Hf₅Zr₂N₂ [C2/m, #12], carbon at the nitrogen position, on 1 of 8 sublattice sites by r²SCAN (remark: doubtful: two programs disagree under PBEsol) → substitution energy E_sub 1.92 eV
CoNiSi₄ [Pmmn, #59], ruthenium at the cobalt position, on 1 of 4 sublattice sites by GGA-PBEsol → DOS near E_F (about ±0.4 eV) 0.240 states/eV per atom
ZrPd₂Sb [P6₃/mmc, #194], arsenic at the antimony position, on 1 of 8 sublattice sites by vdW-DF3-opt2 → DOS near E_F (about ±0.4 eV) 0.570 states/eV per atom
SnSi6 [C2/m], neutral Si vacancy (site 6 of 6), 42-atom cell, Sn-rich by HSE (remark: doubtful: it includes the strain energy of another functional's geometry) → defect formation energy 2.76 eV
K2PtSb2 [Cmcm], (100) surface, 13.8 Å film by SCAN+rVV10 → electron affinity χ 2.32 eV
MgTe [Pmmn], (010) surface, 21.0 Å film by HISS+SOC → theoretical VBM–CBM gap 3.37 eV [expt.: bulk MgTe (F-43m): band gap 3.5 eV (quoted in the Experimental column of Table 1)]
Nb2CoIr5 [I4/mmm] by r²SCAN → density ρ 17.37 g/cm³, mean nearest-neighbour distance 2.727 Å, a-axis length 5.479 Å, lattice parameter c 7.679 Å, mean nearest-neighbour (NN) distance of iridium for a coordination number of 12 2.731 Å, mean nearest-neighbour (NN) distance of cobalt for a coordination number of 12 2.731 Å
Ca₂Pt₂Ge [Fdd2, #43], (100) facet, 9.7 Å thick film by HSE12s → DOS near E_F (about ±0.2 eV) 0.466 states/eV per atom
Mg₃BN₃ [P4/mmm, #123] by PET-MAD-S 1.6 (machine-learned potential) (remark: without LO-TO splitting) → top zone-centre optical mode 1749 cm^-1
CdHg₂SeTe₂ [C2, #5], silver at the mercury position (next to 2 Se and 2 Te), on 1 of 10 sublattice sites by DFT-LDA → theoretical HOMO-LUMO gap 0.000 eV
TiMnPtAl [F-43m], V substituting for Ti, 1 in 8 by r²SCAN → substitution energy E_sub 1.28 eV
TiW₂NbO₈ [Cmm2, #35], (010) facet, 10.3 Å thick film by r2SCAN+SOC (remark: doubtful: it includes the strain energy of another functional's geometry) → specific surface energy 1.36 J/m²